ScIn6BN8 (P-42m) / GGA-PBEsol (remark: doubtful) / hole conductivity effective mass (directional harmonic mean) 1.515 m_e
Cd2HgS2Se (Cm) / PBEsol+D3(BJ) / volume 25.0 Å3/atom
GaBaLi3Te4 (P-43m) / GGA-PBEsol (remark: without LO-TO splitting) / maximum zone-center phonon frequency (no LO-TO splitting) 352 cm⁻¹
ordered Ba0.5Sr0.5TiO3 (Fm-3m) / GGA-PBEsol / calculated bandgap 1.82 eV [measured: Ba0.5Sr0.5TiO3 (alloy, Pm-3m): optical gap = 3.96 eV (film)]
Zr2HfCo6Si6 (C2/m) / SevenNet-l3i5 (machine-learned potential) / volume 13.5 Å3/atom
TaLaMg2O6 (R-3), +1% biaxial strain in the (0001) plane / GGA-PBEsol / calculated smallest valence-to-conduction band gap at the same k-point 4.127 eV
SnTi2Pb3O9 (P4mm), -1.6% biaxial strain in the (001) plane / DFT-LDA / calculated bandgap 1.29 eV
AuCs2AsI6 (P4/mmm) / r²SCAN / volume 40.5 Å3/atom
NbHf5N6 (C2/m), +1% uniaxial strain along [100] / MACE-MPA-0 (machine-learned potential) / volume 11.6 Å3/atom
tin tetrabromide (SnBr4) (P21/c) / r2SCAN+D3(BJ) (remark: doubtful) / hole conductivity effective mass (directional harmonic mean) 1.429 m_e
NiCo2Fe3 (P-3m1), on the lattice of Fe3Co2Pd / GGA-PBEsol / mean nearest-neighbor separation 2.478 Å / ⟨d⟩ from the Ni site to its 14 NNs 2.657 Å
delta1-molybdenum mononitride, +1.6% biaxial strain in the (0001) plane / GGA-PBEsol / lowest Γ-point phonon frequency excluding acoustic modes (imaginary reported as negative) 480.2 cm⁻¹
beryllium (Be) (P63/mmc) / GGA-PBE / volume 7.9 Å3/atom [measured: volume = 8.11 Å³/atom (diffraction)]
ordered AlP0.5As0.25Sb0.25 (Pmm2), -3% biaxial strain in the (010) plane / GGA-PBEsol / lowest Γ-point phonon frequency excluding acoustic modes (imaginary reported as negative) 64.41 cm⁻¹
aluminum nitride (AlN), -0.5% biaxial strain in the (0001) plane / PET-MAD-S 1.6 (machine-learned potential) / volume 10.3 Å3/atom [measured: unstrained AlN (P63mc): volume = 10.43 Å³/atom (diffraction)]
RuCo3GeSi3 (R3) / PW91 / average DOS within approximately ±0.2 eV of the Fermi level 0.570 states/eV per atom / degree of spin polarisation around EF -54.00 % / maximum spin magnetic moment on a single atom 0.307 Bohr magnetons
Al3CuAg (Cm), +0.8% uniaxial strain along [100] / RPBE+D3 / average DOS within approximately ±0.2 eV of the Fermi level 0.320 states/eV per atom
Sc3BSn (Pm-3m), on the lattice of Sc3BPb / PET-OMAD-S (machine-learned potential) / isotropic aggregate VP 6.138 km/s / polycrystalline shear wave velocity 3.866 km/s / θD from elastic constants 468.1 K
zinc phosphide (Zn3P2) (Pn-3m) / GGA-PBEsol / volume 17.8 Å3/atom [measured: Zn3P2 (P42/nmc): volume = 18.59 Å³/atom (diffraction)]
InLiCs2Br6 (P4/mmm) / GGA-PBEsol / electron band mass 0.39 m_e
BeCe2As2Te (P-6m2) / HSE / net magnetic moment μ 0.33 μB/atom
chromium mononitride (CrN) (I4/mmm), -4.5% biaxial strain in the (001) plane / GGA-PBEsol / average DOS within approximately ±0.4 eV of the Fermi level 0.768 states/eV per atom / maximum spin magnetic moment on a single atom 1.856 Bohr magnetons / strain energy Es 86.59 meV/atom / average in-plane stress (σxx + σyy)/2 (tensile > 0) -39.56 GPa [measured: unstrained CrN (phase not stated): ordered moment = 2.4 μB (for Cr, 77 K)]
Ti3Mg2O8 (P63mc) / r2SCAN+rVV10 (remark: doubtful: it includes the strain energy of another functional's geometry) / ΔHf -3.29 eV/atom
ordered MoS1.5Se0.5, nanosheet / GFN1-xTB (tight binding) / calculated bandgap 1.27 eV
ZrSiC2 (P63mc) / GGA-PBE / calculated bandgap 0.88 eV
cubic sodium tantalum oxide (Pm-3m), -1.5% uniaxial strain along [001] / HSE / calculated bandgap 3.60 eV [measured: unstrained NaTaO3 (perovskite, Pnma): band gap = 4.0 eV (powder, diffuse reflectance)]
ordered Al1.5Ga1.5N2Sb (P3m1) / DFT-LDA / average DOS within approximately ±0.4 eV of the Fermi level 0.184 states/eV per atom
NbTa5N6 (Cm), -3% uniaxial strain along [010], other dimensions held / PET-OMat-S (machine-learned potential) / strain energy Es 21.79 meV/atom / stress along the uniaxial loading direction (positive for tension) -20.54 GPa
brookite (titania), -1.5% uniaxial strain along [010] / GFN1-xTB (tight binding) (remark: doubtful) / electron band mass 2.78 m_e [measured: unstrained TiO2 (anatase, I41/amd): electron mass = 1 m_e (single crystal)]
ordered PtS1.4Se0.6 (P3m1), P3m1 order with 10% unlike pairs / rev-vdW-DF2 / relative energy vs. the P3m1 ordering with 20% heteroatomic pairs 0.409 meV/atom
Ti3C2Cr (P63/mmc) / WC (remark: doubtful: it includes the strain energy of another functional's geometry) / ΔHf -0.54 eV/atom
RbB2C6 (Amm2) / GGA-PBE / average DOS within approximately ±0.2 eV of the Fermi level 0.231 states/eV per atom